Simulation summary

1. Zr₂Pt₂SiGe [Pmn2₁, No. 31]: DFT (r2SCAN) calculated bandgap energy 0.00 eV
2. Ag3PSe4 [P-43n], neutral P vacancy, 32-atom cell, from the pure elements: MS-PBEl (remark: doubtful: it includes the strain energy of another functional's geometry) defect formation energy 2.64 eV
3. Ti₅VRh₆ intermetallic [Immm, No. 71], (001) slab, 12.1 Å thick film: r2SCAN+D3(BJ) workfunction 4.31 eV
4. titanium tantalum antimonide TiTaSb [I4/mmm, No. 139], (100) slab, 8.0 Å thick film: r2SCAN+SOC mean density of states in a window of roughly ±0.2 eV centred on EF 0.793 states/eV per atom
5. In5AlPSb5 [P1], neutral Sb vacancy (site 2 of 5), 36-atom cell, from the pure elements: SCAN+rVV10 (remark: doubtful: it includes the strain energy of another functional's geometry) defect formation energy 2.69 eV
6. Zr₂FeIn intermetallic [P4/mmm, No. 123], (110) slab, 6.7 Å thick film: hybrid DFT (HSE06) (remark: doubtful) net magnetization 0.15 μB/atom
7. hafnium germanate [I4₁/amd, No. 141], Ga substituting for Ge, on 1 of 8 sublattice sites: TASK total magnetization of the cell 0.995 μ_B, maximum local spin moment 0.128 μ_B
8. palladium gold tin antimonide Pd₃AuSn₂Sb₆ [R3̄, No. 148]: DFT (PBEsol) bulk modulus B 93 GPa
9. Ba₅AgZn₄ intermetallic [P4/mmm, No. 123], (110) slab, 11.3 Å thick film: DFT (r2SCAN) workfunction 2.44 eV
10. TiAl3 [R-3m], neutral Al-on-Ti antisite, 36-atom cell, Ti-rich: DFT (PBEsol) defect formation energy -0.01 eV
11. TaAg₂Pt₂ intermetallic [Cm, No. 8]: DFT (PBEsol) speed of sound (longitudinal, polycrystalline) 4.376 km/s, shear sound speed (polycrystalline) 2.217 km/s, Debye temperature (elastic) 294.4 K
12. In3Ga2Sb5 [F222], Ge substituting for Sb (site 3 of 3), 1 in 15: DFT (r2SCAN) energy of substitution 0.85 eV
13. indium gallium arsenide In₃Ga₅As₈ [P1, No. 1], neutral As vacancy (site 8 of 8), 32-atom supercell, elemental reference states: hybrid DFT (HSE06) (remark: doubtful: it includes the strain energy of another functional's geometry) defect formation energy 3.21 eV
14. Na3BiO4 [I4/mmm]: DD-r2SCANH calculated bandgap energy 2.78 eV; vs experiment: Na3BiO4 (monoclinic, P2/c): band gap 2.61 eV (powder)
15. zirconium niobium bismuth antimonide Zr₂Nb₂BiSb [Cmcm, No. 63]: DFT (r2SCAN) E_form -0.45 eV atom⁻¹
16. rock-salt hafnium mononitride: DFT (PBEsol) mean density of states in a window of roughly ±0.4 eV centred on EF 0.280 states/eV per atom
17. potassium lead tribromide [Cmcm, No. 63]: r2SCAN+D3(BJ) (remark: doubtful: the result may have an error that comes from the set-up or the analysis) electron effective mass m* 0.54 m_e
18. Hf₂ZrSiC₄ [P3m1, No. 156], B substituting for Si, on 1 of 4 sublattice sites: optB86b-vdW (remark: doubtful: it includes the strain energy of another functional's geometry) energy of substitution 2.02 eV
19. Cd4HgS4Se [Cm]: DFT (PBEsol) electron effective mass m* 0.07 m_e
20. Fe3Ni [Immm], (100) surface, 8.6 Å film: DFT (r2SCAN) mean density of states in a window of roughly ±0.2 eV centred on EF 0.821 states/eV per atom, spin polarization near the Fermi level -66.43 %, maximum local spin moment 3.115 μ_B
21. strontium actinium iron oxide SrAcFeO₄ [I4mm, No. 107]: DFT (PBEsol) mean density of states in a window of roughly ±0.4 eV centred on EF 0.336 states/eV per atom, spin polarization near the Fermi level -44.49 %, maximum local spin moment 2.855 μ_B
22. Ba₂ZnSn intermetallic [Fm3̄m, No. 225], (110) slab, 11.6 Å thick film: hybrid DFT (HSE06) electron affinity 2.37 eV
23. manganese germanide Mn₂Ge [P6̄2m, No. 189], (101̄0) slab, 22.3 Å thick film: DFT (PBEsol) surface energy σ 2.03 J/m2
24. titanium vanadium molybdenum oxide TiV₂MoO₁₀ [P4, No. 75], neutral interstitial Cu atom, 28-atom supercell, elemental reference states: DFT (r2SCAN) defect formation energy 0.51 eV